DFT results

We ran mBJ on spinel CdIn2O4 (Fd-3m) (on the r2SCAN structure) and found that its calculated Eg is 3.0 eV.
We ran r2SCANh on Ag5SbS4 (Cmc21) (on the r2SCAN structure) and found that its calculated Eg is 1.6 eV. Experiment gives Ag5SbS4 (Cmc21) a band gap of 1.6 eV (stephanite).
When KPb₂Cl₅ (potassium lead chloride) (P2₁/c) is calculated with optB88-vdW (remark: it relaxed far from the starting structure), the calculated Eg is 3.6 eV. Experiment gives it a band gap of 4.79 eV (monoclinic).
When KH₃Se₂O₆ (potassium trihydrogen selenite) (Pbcn) (after r2SCAN+rVV10 structural relaxation) is calculated with r2SCANh, the calculated Eg is 5.9 eV. When it is measured, the optical gap is 4.88 eV (single crystal, 293 K, optical absorption edge).
We ran PBE0 on ilmenite-type sodium metabismuthate (r2SCAN-optimized structure) and found that its calculated Eg is 3.4 eV. Experiment gives it a band gap of 2.62 eV.
We ran G0W0@PBE on K2NiF4-type Ba₂ZrS₄ (after r2SCAN+rVV10 structural relaxation) and found that its calculated Eg is 1.6 eV.
When zinc-blende cadmium(II) telluride (F-43m) (after r2SCAN+rVV10 structural relaxation) is calculated with G0W0@r2SCAN, the calculated Eg is 1.8 eV. Experimentally, CdTe (F-43m) has a band gap of 1.5 eV (sphalerite, at Γ).
When RuIn₃ (P4₂/mnm) (r2SCAN-optimized structure) is calculated with GLLB-SC, the calculated Eg is 0.5 eV.
We ran HSE06 on Pr3Ga3Ge2O10S3 (P-62c) (on the r2SCAN structure) (remark: 4f levels left out) and found that its calculated Eg is 4.5 eV.
We ran PBE0 on cubic double perovskite barium magnesium tungstate and found that its calculated Eg is 5.2 eV.
When Na₂In₂SiS₆ (Cc) (r2SCAN-optimized structure) is calculated with CAM-B3LYP, the calculated Eg is 6.2 eV. Measurements on it find a band gap of 3.27 eV (monoclinic).
We ran G0W0@HSE06 on scheelite calcium wolframate (r2SCAN-optimized structure) and found that its calculated Eg is 6.9 eV.
We ran PBE0 on Ba₉SrTi₁₀O₃₀ (P4) and found that its calculated Eg is 4.1 eV.
We ran vdW-DF2 on RbBO₂ (rubidium metaborate) (R-3c) and found that its calculated Eg is 3.7 eV.
We ran BEEF-vdW on niobium iron antimonide half-Heusler and found that its calculated Eg is 0.6 eV. Experimentally, NbFeSb (F-43m) has a band gap of 0.41 eV (room-temperature FTIR reflectance).
When PtAs₂ (platinum diarsenide) (Pa-3) is calculated with r2SCAN, the calculated Eg is 0.3 eV. As measured, it has a band gap of 0.5 eV (ceramic, thermal gap, approximate, resistivity vs temperature).
When cubic perovskite caesium calcium chloride (after r2SCAN+rVV10 structural relaxation) is calculated with G0W0@PBE, the calculated Eg is 8.2 eV.
When EuBiW₂O₉ (Pnma) (r2SCAN-optimized structure) is calculated with HISS, the calculated Eg is 4.2 eV.
We ran r2SCANh on CrF₂ (chromous fluoride) (P2₁/c) and found that its calculated Eg is 3.1 eV.
When antifluorite dilithium sulfide (Fm-3m) is calculated with AM05, the calculated Eg is 3.3 eV.
When NaCl-type sodium iodide is calculated with HSE06, the calculated Eg is 4.6 eV. In the lab, it shows a band gap of 5.9 eV.
We ran B3LYP on inverse spinel magnesium ferrite (Imma) and found that its calculated Eg is 2.6 eV.
We ran vdW-DF2 on Na2In2GeS6 (Cc) and found that its calculated Eg is 1.7 eV. Measurements on Na2In2GeS6 (Cc) find a band gap of 3.17 eV (powder, 298 K, UV-vis diffuse reflectance).
We ran QSGW with the vertex on B1 barium monoselenide (after r2SCAN+rVV10 structural relaxation) and found that its calculated Eg is 3.7 eV. As measured, it has a band gap of 3.42 eV (NaCl structure, 2 K, indirect, X-Gamma).
When K₂Mo₃O₁₀ (dipotassium trimolybdate) (C2/c) is calculated with r2SCANh, the calculated Eg is 4.7 eV.
When KV₂O₄(IO₃)₃ (Ima2) (r2SCAN-optimized structure) is calculated with PBE0, the calculated Eg is 3.5 eV.
We ran PBEsol on reedmergnerite (NaSi₃BO₈) and found that its calculated Eg is 5.1 eV.
When spinel tritin tetranitride (Fd-3m) is calculated with OFR2, the calculated Eg is 0.4 eV. When it is measured, the band gap is 1.6 eV (powder, soft X-ray absorption and emission spectroscopy).
When orpiment (arsenious sulfide) (after r2SCAN+rVV10 structural relaxation) is calculated with HSE06, the calculated Eg is 2.7 eV. In the lab, it shows a band gap of 2.5 eV (monoclinic).
When α-spodumene (LiAlSi₂O₆) is calculated with optB88-vdW, the calculated Eg is 5.6 eV.
When hexagonal InGaO₃ (P6₃/mmc) (r2SCAN-optimized structure) is calculated with HSE06, the calculated Eg is 3.3 eV. Experiment gives InGaO3 (β-Ga2O3 type, C2/m) a band gap of 3.3 eV (approximate).
We ran r2SCANh on Ce₃Ga₃Ge₂O₁₀S₃ (P-62c) (r2SCAN-optimized structure) and found that its calculated Eg is 2.4 eV.